Computed values

Within PBEsol, F substituting for O (next to 1 Hf and 2 Sn) in HfSnO4 (Cmmm) (1 in 16) is found to have a unit-cell edge length a of 6.798 Å, a cell parameter along the b axis of 6.894 Å, a length of lattice vector c of 3.234 Å, a ⟨d⟩ from the doped site to its 3 NNs of 2.253 Å and a relative change in volume per atom of 2.099 %. gallium arsenide (GaAs) was studied in SevenNet-l3i5 (machine-learned potential), where its ΔEf equals -0.35 eV atom⁻¹. As measured, it has a formation enthalpy of -72 kJ/mol (cubic). V_O[0] in rhombohedral AlScLa₂O₆ (R-3) (30-atom cell) was studied in PBE, where its largest displacement of a host atom equals 0.215 Å. The (010) face of orthorhombic palladium monosilicide (5.2 Å film) was studied in PBEsol, where its vacuum work function equals 4.63 eV. A neutral Rb vacancy in cubic perovskite RbMgF3 (Pm-3m) (40-atom cell) was studied in PBEsol (remark: doubtful), where its net spin magnetization integrated over the cell equals 0.177 μ_B and its maximum spin magnetic moment on a single atom equals 0.008 μ_B. Th3Sc (Pm-3m) was studied in PBEsol, where its modulus of rigidity (Hill average) equals 33.58 GPa, its modulus of elasticity (Hill average) equals 84.44 GPa, its highest zone-center phonon frequency of the computed cell equals 152.2 1/cm, its Voigt-Reuss-Hill Poisson ratio ν_VRH equals 0.257, its aggregate compressional wave velocity VP equals 3.115 km s⁻¹ and its polycrystalline transverse sound velocity equals 1.780 km s⁻¹. Within optB88-vdW, Hf3Zr3C2N4 (Pm) (remark: doubtful: it includes the strain energy of another functional's geometry) is found to have a Hf₃CN₂–Zr₃CN₂ mixing energy (P21/m endmembers as reference) of 7.302 meV atom⁻¹. Within r²SCAN, As_S (next to 2 Ga and 1 Ge) in monoclinic Ga₄GeS₈ (C2/m) (1 in 24) is found to have a net spin magnetization integrated over the cell of 1 μ_B and a maximum spin magnetic moment on a single atom of 0.328 μ_B. Within PBEsol, the (11-20) surface of TiMoC2 (R-3m) (7.6 Å film) is found to have a surface energy of 3.34 J m⁻². Within PBE, the (11-20) face of hexagonal VHfN₂ (P-6m2) (4.5 Å film) is found to have a vacuum work function of 3.54 eV. monoclinic AlGa₃P₂As₂ (Cm) was studied in PBEsol, where its volume per atom equals 21.4 Å3/atom. The (11-20) face of wurtzite cadmium selenide (P6₃mc) (8.6 Å film) was studied in SevenNet-l3i5 (machine-learned potential), where its surface energy equals 0.24 J m⁻². The (100) face of tetragonal CuCo₃ (I4/mmm) (7.0 Å film) was studied in PBE, where its electronic DOS in a window of about ±0.2 eV centered on the Fermi energy equals 1.127 states/eV per atom, its spin polarization ratio near the Fermi energy equals -77.06 % and its maximum spin magnetic moment on a single atom equals 1.869 μ_B. Al substituting for Zn (site 2 of 4) in MgZn2O3 (P3m1) (1 in 12) was studied in TPSS, where its calculated largest eigenvalue gap in the neighborhood of the Fermi level equals 1.117 eV and its calculated energy gap between occupied and unoccupied states equals 0.000 eV. As measured, MgZn2O3 (alloy, P63mc) has a band gap of 3.99 eV (film, optical transmission). InScAl2O6 (P21/c) was studied in r2SCANh, where its calculated energy band gap equals 3.34 eV. Hᵢ[0] in cubic OsNaBa₂O₆ (Fm-3m) (30-atom cell) was studied in r²SCAN, where its net spin magnetization integrated over the cell equals 4 μ_B and its maximum spin magnetic moment on a single atom equals 0.617 μ_B.